Simulation summary

| compound | symmetry | case | theory | electron affinity [eV] | measured |
|---|---|---|---|---|---|
| SrTiO₃ | R3̄ | (112̄0) face, 10.7 Å thick | HISS | 1.32 | SrTiO3 (perovskite, Pm-3m): electron affinity = 4.1 eV (single crystal) |
| SnO2 | Pnma | (001) surface, 11.3 Å film | HISS | 6.07 | SnO2 (P42/mnm): electron affinity = 4.8 eV |
| Bi₂O₂S | Pnnm | (0 0 1) face, 9.5 Å thick | HSE | 3.86 | - |
| AgAlTe₂ | Pmn2₁ | (1 0 0) face, 8.8 Å thick | HSE | 3.63 | - |